First-principles data

[WC] wurtzite GaBi (P63mc), at 2 GPa: atomic volume = 30.3 Å^3/atom
[DFT-PBEsol] Sc2InGaO6 (P-6m2): electron effective mass m* = 0.39 mₑ
[DFT-PBEsol] YTlBr4 (Cmmm), +1.5% uniaxial strain along [001]: lattice parameter a = 10.16 Å, b-axis lattice constant = 10.41 Å, lattice constant c = 4.288 Å, volumetric mass density = 4.490 g/cm³, mean NN distance = 2.835 Å, minimum distance from Br to its nearest neighbors = 2.717 Å
[DFT-HSE06] CdZnCl4, sheet: calculated band-gap energy = 5.50 eV
[MACE-MPA-0 (machine-learned potential)] Li4Au2AgAl (R-3m): lowest Γ-point phonon frequency excluding acoustic modes (imaginary reported as negative) = 52.84 cm^-1
[DFT-PBE] SrBiCuSe3 (Cmcm), on the lattice of SrBiCuS3: mean NN distance = 2.639 Å, avg. 1NN shell distance (Se site) = 2.500 Å
[DFT-PBEsol] Zn2ScAl3O8 (R-3m): calculated band-gap energy = 3.54 eV
[DFT-r2SCAN] Zn3SeTe2 (P3m1): atomic volume = 26.6 Å^3/atom
[DFT-PBEsol] NaNiO2 (Cmcm), spins alternating (001) planes: net magnetic moment μ = 0.00 μB/atom
[PET-OMat-S (machine-learned potential)] Ce2TiO6 (P-3m1): atomic volume = 12.2 Å^3/atom
[DFT-PBEsol] HCoSe2 (Cmcm), at 10 GPa: density of states within about 0.2 eV of the Fermi energy = 0.425 states/eV per atom
[DFT-r2SCAN] InSbSeTe2, freestanding sheet, on the lattice of BiSbSeTe2 (remark: doubtful): conduction band minimum below the vacuum level = 4.91 eV
[PW91] LaAgW2O8 (C2/m), -2% biaxial strain in the (001) plane: calculated band-gap energy = 2.75 eV
[AM05] LaBi3 (Pm-3m): density of states within about 0.2 eV of the Fermi energy = 0.553 states/eV per atom
[DFT-PBEsol] rutile SnO2, -1% uniaxial strain along [001]: strain averaged over the two transverse directions = 0.367 %
[r2SCAN+D3(BJ)] In4SeS3 (P1), +1.5% biaxial strain in the (001) plane, other dimensions held: calculated band-gap energy = 1.60 eV
[Tersoff (force field)] beta-quartz SiO2, +1.5% biaxial strain in the (0001) plane (remark: without LO-TO splitting): highest Γ-point phonon frequency = 1230 cm^-1 [experiment: unstrained SiO2 (P42/mnm): highest zone-centre phonon 966.2 cm⁻¹ (Raman)]
[DFT-r2SCAN] Zr2InN2 (I4/mmm), at 2 GPa: lattice parameter a = 3.903 Å, lattice constant c = 10.70 Å, volumetric mass density = 6.628 g/cm³, mean NN distance = 2.374 Å, average nearest-neighbor distance at the 22-coordinate In site = 3.433 Å
[DFT-r2SCAN] KLaNbRuO6 (F-43m) (remark: doubtful): net magnetic moment μ = 0.10 μB/atom
[DFT-r2SCAN] Pb2CdSeTe2 (I4mm), +1% biaxial strain in the (001) plane: lattice parameter a = 4.500 Å, lattice constant c = 18.62 Å, volumetric mass density = 7.584 g/cm³, mean NN distance = 2.997 Å, minimum distance from Cd to its nearest neighbors = 2.802 Å, longest Cd–X distance (X = first-shell neighbor) = 3.185 Å
[DFT-PBE] PbSnSSe (Pmm2), -2.25% biaxial strain in the (001) plane (remark: without LO-TO splitting): highest Γ-point phonon frequency = 169 cm^-1
[r2SCAN+D3(BJ)] HgSe (P3121), on the lattice of HgS (remark: doubtful): density of states within about 0.2 eV of the Fermi energy = 0.382 states/eV per atom
[DFT-PBE] RuNi2Ga (Fm-3m): density of states within about 0.2 eV of the Fermi energy = 1.438 states/eV per atom, mean Fermi velocity ⟨vF⟩ = 1.621 10⁵ m/s, electron spin polarization in an energy window around EF = -44.96 %, largest local spin magnetic moment μ_spin = 0.718 μB
[PET-MAD-S 1.6 (machine-learned potential)] InGaAl4N6 (Cm) (remark: without LO-TO splitting): highest Γ-point phonon frequency = 799 cm^-1